At the GGA-PBE level, the Vac$_{\mathrm{Nb}}^{0}$ defect (site 1 of 2) in HfNb$_{2}$VC$_{4}$ in No. 160 (32-atom host supercell, chemical potentials taken from the elemental phases) shows a defect formation energy of 5.11 eV.
At the revPBE level, the Sb$_{\mathrm{As}}^{0}$ defect (site 4 of 5) in In$_{4}$Al$_{2}$As$_{5}$Sb in No. 8 (36-atom host supercell, chemical potentials taken from the elemental phases) (remark: doubtful: it includes the strain energy of another functional's geometry) shows a defect formation energy of 0.84 eV.
At the PBE+D3(BJ) level, Hf$_{2}$ZrSe$_{4}$Te$_{2}$ in No. 12 shows a volume of 26.0 Å³ per atom.
At the r²SCAN+D4 level, the V$_{\mathrm{Sb}}^{0}$ defect in CdSbS$_{2}$Br in No. 12 (30-atom host supercell, chemical potentials taken from the elemental phases) shows a defect formation energy of 3.67 eV.
According to PBE+D3, a neutral Cu-on-Na antisite (10-fold site) in Na3Cu5O4 in Cm (24-atom cell, from the pure elements) has a defect formation energy of 1.95 eV.
According to PW91, o-hafnium oxide in No. 29 has a volume of 11.4 Å³ per atom. Experimentally, HfO2 (P21/c) has a volume of 11.53 Å³/atom (diffraction).
According to RPBE, the (11-20) surface of MoP in P-6m2 (6.5 Å film) (remark: doubtful: it includes the strain energy of another functional's geometry) has a surface energy of 2.12 J/m².
According to MS2, a sheet of VReSe4 has an ionization potential of 5.31 eV.
At the GGA-PBEsol level, the P$_{\mathrm{S}}$ defect in erlichmanite (osmium disulfide) (on 1 of 32 sublattice sites) (remark: doubtful) shows a density of states within about 0.4 eV of the Fermi level of 0.169 states/eV per atom.
At the AM05 level, the V$_{\mathrm{P}}^{0}$ defect (site 1 of 2) in Al$_{7}$P$_{2}$As$_{5}$ in No. 160 (simulation box of 56 atoms) (remark: doubtful: the moment doesn't fit the electron count, so bands are partly filled on this k-mesh) shows a net spin moment of the cell of 0.754 μB and a largest spin moment on one atom of 0.041 μB.
At the RPBE level, LaBiFe$_{2}$O$_{6}$ in No. 146 shows a largest spin moment on one atom of 3.732 μB.
At the GGA-PBEsol level, ordered Hf$_{0.25}$Zr$_{0.75}$ in No. 194 shows a density of states within about 0.4 eV of the Fermi level of 1.027 states/eV per atom.
According to HSEsol, the (110) surface plane of Li$_{3}$Sb (lithium antimonide) in No. 225 (13.9 Å thick layer) has a computed smallest direct gap of 1.638 eV. Measurements on Li3Sb (Fm-3m) find a smallest direct gap of 3.1 eV (film, optical).
According to optB86b-vdW, the (010) surface plane of Mg$_{2}$SnS$_{3}$ in No. 71 (8.2 Å thick layer) (remark: doubtful: it includes the strain energy of another functional's geometry) has a surface energy of 0.44 J/m².
According to GGA-PBE, ordered GaSb$_{0.8}$As$_{0.2}$ in No. 82 has an energy of formation of -0.19 eV per atom.
At the r²SCAN level, the Br$_{\mathrm{Se}}$ defect in MgSe$_{2}$ in No. 194 (on 1 of 16 sublattice sites) shows a density of states within about 0.4 eV of the Fermi level of 0.198 states/eV per atom.